First-principles data

Calculations on a (11-20) slab of gray antimony (Sb) (film thickness 6.6 Å) with PBEsol+D3(BJ) (remark: doubtful: it includes the strain energy of another functional's geometry) yield a surface energy per unit area of 0.85 J m-2.
With PBEsol, we obtain for a neutral Co-on-Ga antisite in Heusler Co2MnGa (Fm-3m) (32-atom cell, from the pure elements) an E_form of 1.40 eV.
Calculations on Pt substituting for Fe in H2PbFe2As2O10 (C2/m) (25% Pt) with HSE06 (remark: not the ground state; doubtful) yield a calculated widest DOS gap near the Fermi level E_F of 1.833 eV.
Calculations on Cl substituting for S (site 2 of 2) in In4TeSeS2 (P3m1) (1 in 8) with LDA (remark: doubtful) yield a total spin moment per cell of 0.000 Bohr magnetons and a highest spin moment of any atom of 0.000 Bohr magnetons.
With MS2, we obtain for Pb2ZrNbO6 (Fm-3m) an electronic DOS in a window of about ±0.4 eV centered on the Fermi energy of 0.376 states/eV per atom.
Calculations on VTaO5 (P2/m) with r2SCAN yield an average distance from Ta to its 5 nearest neighbors of 1.929 angstrom.
With LDA, we obtain for the (10-10) surface of wurtzite AlP (P63mc) (16.7 Å film) a surface energy per unit area of 0.98 J m-2.
In experiments on CdF2 (Fm-3m), the ionisation energy is 11.7 eV (photoemission threshold, Ar-sputtered and annealed surface, UPS). Calculations on cubic CdF2 (111) (film thickness 9.5 Å) with PBE0@PBE yield an ionization potential (IP) of 10.39 eV.
Calculations on ZrHf3Te3S2Se3 (Cm) with r²SCAN+D3(BJ) yield an enthalpy of formation of -1.42 eV atom⁻¹.
Calculations on NbTaAsP (010) (Imm2) (film thickness 8.5 Å) with PBEsol yield an avg. NN distance r_NN of 2.510 angstrom, a distance between the top and bottom atomic planes of the slab of 7.052 angstrom and a separation of the closest pair of atoms of 2.459 angstrom.
Measurements on SiO2 (C2221) find a volume of 15.08 Å³/atom (diffraction). Calculations on orthorhombic tridymite (SiO2) (C222_1) with WC yield a mean atomic volume of 13.7 Å^3/atom.
Calculations on a neutral Sc-on-Al antisite in ScAl (R-3m) (under +4.5% of biaxial strain in the (111) plane, 32-atom cell, Sc-rich) with MACE-MPA-0 (machine-learned potential) yield an E_form of 0.03 eV.
With LDA, we obtain for a tellurium-on-arsenic substitution (Te_{As}) in wurtzite AlAs (P6_3mc) (1/18 substitution) (remark: doubtful) a substitutional energy of 1.23 eV.
In the lab, bulk MgSiO3 (enstatite, Pbca) shows a band gap of 8.8 eV (300 K, normal-incidence specular reflectance). Calculations on HT-clinoenstatite MgSiO3 (001) (film thickness 9.9 Å) with PBE yield a calculated lowest direct band-gap energy E_dir of 3.109 eV.
Calculations on GaInSSe (R3m) with PBE0@PBE yield a calculated lowest direct band-gap energy E_dir of 1.931 eV.
Calculations on a neutral Al-on-Sb antisite in a sheet of AlSb (36-atom cell) with WC yield an electronic DOS in a window of about ±0.4 eV centered on the Fermi energy of 0.483 states/eV per atom.
With SevenNet-0 (machine-learned potential), we obtain for TaNbO4 (Pmmm) a mean atomic volume of 12.1 Å^3/atom.
Calculations on AgW (Pm-3m) with PBEsol yield a mean atomic volume of 16.0 Å^3/atom.
Calculations on Al2GeSiO7 (Cm) with rigid-ion Morse (force field) yield a mean atomic volume of 10.3 Å^3/atom.
With SCAN, we obtain for a neutral nitrogen-site vacancy (V_{N}) (next to 6 Zr) in ordered Hf0.5Zr0.5N (P-3m1) (32-site supercell, all Δμ = 0 relative to the elemental phases) (remark: doubtful: it includes the strain energy of another functional's geometry) an E_form of 3.91 eV.
Calculations on the (110) surface of Cs2ScInF6 (Fm-3m) (6.7 Å film) with PET-MAD-S 1.6 (machine-learned potential) yield a surface energy per unit area of 0.13 J m-2.
As measured, GeS (Pnma) has a band gap of 1.6 eV (nanostructure, 60 layers, absorption edge). With PBE0@PBE, we obtain for a freestanding sheet of orthorhombic GeS (Pnma) (4-layer stack) a calculated band-gap energy of 2.56 eV.
Calculations on the (100) surface of PbSnSe2 (P4/nmm) (6.5 Å film) with HSE06 yield a calculated lowest direct band-gap energy E_dir of 1.385 eV.
Calculations on FeTiB2 (100) (Pmn2_1) (film thickness 9.1 Å) with AM05 (remark: not the ground state; doubtful: it includes the strain energy of another functional's geometry) yield a surface energy per unit area of 3.41 J m-2.
Measurements on Te (P3121) find a work function of 5 eV (photoelectric). With PBE, we obtain for the (0001) surface of Te (P3121) (11.9 Å film) a work function φ of 5.53 eV.
Calculations on a freestanding sheet of TaS2 with LDA yield a work function φ of 6.19 eV.
With PBEsol, we obtain for Al2GaInO6 (R3) a calculated band-gap energy of 2.89 eV.
Calculations on a freestanding sheet of FePS3 (C2/m) (2-layer stack) with PBE yield a highest spin moment of any atom of 3.208 Bohr magnetons.
Measurements on BiMn (P63/mmc) find a = 4.26, c = 6.08 Å (NiAs type). Calculations on BiMn (P6_3/mmc) with LDA yield a lattice parameter a of 4.138 angstrom and a length of lattice vector c of 5.493 angstrom.
Calculations on InSc2N3 (010) (Immm) (film thickness 9.1 Å) with PBEsol yield an avg. NN distance r_NN of 2.214 angstrom, a distance between the top and bottom atomic planes of the slab of 6.864 angstrom and a separation of the closest pair of atoms of 2.161 angstrom.
Experiment gives SnS2 (P-3m1) an electron affinity of 4.16 eV (single crystal, 300 K, slight surface contamination, possible band bending, XPS and IPES). With PBE, we obtain for a freestanding sheet of 4H-SnS2 (3-layer stack) (remark: doubtful) a CBM depth below vacuum of 5.63 eV.
Calculations on ordered Sn0.5Si0.5O2 (110) (C222_1) (film thickness 10.2 Å) with r2SCAN yield an ionization potential (IP) of 8.74 eV.